ErPdBi (space group #216) | PET-OMat-S (machine-learned potential) | volume 25.0 Å3/atom
Cd₂PtSn (space group #36) | r²SCAN | volume 21.1 Å3/atom
Ag₂Cu₂O₃ (space group #141), at p = 6 GPa | SevenNet-l3i5 (machine-learned potential) | volume 13.1 Å3/atom [experiment: Ag2Cu2O3 (I41/amd) at ambient pressure: volume = 13.22 Å³/atom (diffraction)]
Ti₃IrNi₃Si₅ (space group #160), (0001) in-plane biaxial strain of +2% | GGA-PBEsol | volume 14.9 Å3/atom
BiCN₂F (space group #63) | SevenNet-0 (machine-learned potential) | volume 13.4 Å3/atom
Ta₅C₆ (space group #65) | r²SCAN (remark: doubtful: the cells may differ in a second way, such as a distortion that only some of them made, so their differences needn't come from the stated change) | volume 12.1 Å3/atom
calcium orthovanadate (space group #12), [010] axis strained uniaxially by -1.5% | GGA-PBEsol | volume 12.7 Å3/atom
InGaSbAs (space group Cm) | PET-OMat-S (machine-learned potential) | volume 29.9 Å3/atom
Hf6ZrTiAs2 (space group P4/mmm) | r²SCAN | volume 24.0 Å3/atom
LiCdI₃ (space group #12), [100] axis strained uniaxially by -1.6% | rev-vdW-DF2 | volume 36.8 Å3/atom
alpha-hafnium | PET-OMat-S (machine-learned potential) | volume 22.4 Å3/atom [experiment: volume = 22.35 Å³/atom (diffraction)]
Li₂SiSO₆ (space group #146) | PET-OMat-S (machine-learned potential) | volume 8.7 Å3/atom